Calculated properties

- CuAu4Si in P4/mmm, 197Au Mössbauer spectrum: r2SCAN meta-GGA quadrupole splitting (Au) 0.28 mm/s, field gradient Vzz (Au) 2.58 ×10²¹ V/m², field gradient's asymmetry (Au) 0.38
- Ca3HfZr2N6 in C2/m, N vacancy, site 4i at 0.17 0 0.06: HSE06 hybrid DFT (remark: further charges may be stable) transition level above valence band (+3/+2) 0.30 eV, transition level below conduction band (+3/+2) 1.11 eV
- TiVMn₂ in P4/mmm, #123: r2SCAN + SOC magnetic anisotropy constant -0.028 MJ/m³, magnetic anisotropy energy -0.0032 meV per magnetic atom
- PdAuF5 in P-1: r2SCAN meta-GGA energy above hull 27 meV/atom
- KAgCO₃ in Ibca, #73, at T = 300 K: r2SCAN meta-GGA four phonon percent of heat carrying phonons scattering 18, tunnelling percent of conductivity 15
- tetragonal AgAlSe₂(101) covered by tetragonal CdSnP₂(101): r2SCAN+rVV10 with HSE06 band edges (remark: this method missed its lab check) valence offset (film less substrate) 0.39 eV, conduction offset (film less substrate) -0.73 eV
- Mn3Fe in Pmm2: r2SCAN + SOC orbital moments (spins along a, Fe) 0.046 μB, orbital moments (spins along b, Fe) 0.045 μB
- orthorhombic V₂MoO₈(010)/orthorhombic Sb₂S₃(100) junction: r2SCAN+rVV10 interface dipole 0.59 eV
- Co(CO3)(O2) in P1: r2SCAN+U+rVV10 nearest neighbours (O–O) 1.21 Å, nearest neighbours (C–O) 1.26 Å, nearest neighbours (Co–O) 2.03 Å
- SrCrO4 in P21/c, on the r2SCAN structure: G0W0 from PBE computed least direct gap 5.08 eV
- pyrite-type PtSb2 in Pa-3: revTPSS formation energy -0.46 eV per atom [observed: formation enthalpy = -159.6 kJ/mol (powder, high-temperature direct synthesis calorimetry)]
- RbYTe2 in P63/mmc: r2SCAN + SOC undoped Seebeck coefficient with scattering by density of states (600 K) 490 μV/K
- ZrRhIrGa in I4̄m2, #119: r2SCAN meta-GGA field gradient Vzz (Ir) 9.19 ×10²¹ V/m², field gradient's asymmetry (Ir) 0.00, quadrupole coupling size (Ir) 181 MHz, highest NQR line (Ir) 90.7 MHz
- Sr2GaAlSe5 in Cmc21: r2SCAN+rVV10 rms displacement at 298 K (Sr, a) 0.090 Å, rms displacement at 298 K (Sr, b) 0.118 Å, rms displacement at 298 K (Sr, c) 0.118 Å, rms displacement at 298 K (Ga, a) 0.093 Å, rms displacement at 298 K (Ga, b) 0.107 Å, rms displacement at 298 K (Ga, c) 0.097 Å
- LaIrAs in P6₃/mmc, #194: r2SCAN meta-GGA quadrupole coupling size (Ir) 571 MHz, highest NQR line (Ir) 286 MHz
- TaTeO₅ in P1, #1: r2SCAN meta-GGA electron polaron mass 1.8 m_e
- Zr3Co2IrGa3 in P-62m: r2SCAN meta-GGA slowest magnon speed 44 km/s
- ordered Hf₀.₈₇₅Zr₀.₁₂₅O₂ in P1, #1, Nb substitutional on Hf (Nb_{Hf}), 1a position (0.02, 0.02, 0.5), optimal growth conditions for forming this defect: r2SCAN with HSE06 band edges formation energy with Fermi level at valence band top (charge +1) -3.43 eV, formation energy with Fermi level at valence band top (charge 0) 0.54 eV, formation energy with Fermi level at valence band top (charge -1) 4.93 eV
- L12 LuPt₃: PBE0 formation energy -1.16 eV per atom
- Ba₃V₄O₁₃ in C2/c, #15, conduction electrons: r2SCAN + SOC (remark: The electrons are so heavy that they may hop rather than move in bands, which the calculation assumes) highest power factor over relaxation time (600 K) 1.0 ×10¹⁰ W/(m K² s)
- glassy SiNO (atomic ratio Si:N:O = 36.4:18.2:45.5), C substitutional on N (C_{N}), site-averaged, E_F at VBM, referenced to graphite and molecular N₂: r2SCAN meta-GGA (remark: the same calculation in HSE06 failed its lab check in oxides; a learned potential made the glass; a lower structure may be missing) formation energy (charge +2) 4.44 eV, formation energy (charge +1) 3.71 eV, formation energy (charge 0) 3.74 eV, formation energy (charge -1) 5.73 eV
- La₃CuSiS₇ in P6₃, #173: r2SCAN + SOC undoped carriers of each sign (900 K) 1.5e+15 per cm³
- Ba₃Gd₂IrO₉ in P3̄m1, #164: r2SCAN meta-GGA quadrupole coupling size (Ir) 30.0 MHz, highest NQR line (Ir) 15.0 MHz
- TiMnNi₂Ir₂Al₂ in P4̄m2, #115: r2SCAN + SOC orbital moments (spins along c, Mn) 0.037 μB, orbital moments (spins along c, Ni) 0.022 μB, orbital moments (spins along c, Ir) 0.015 μB, orbital moments (spins along [110], Mn) 0.034 μB, orbital moments (spins along [110], Ni) 0.014 μB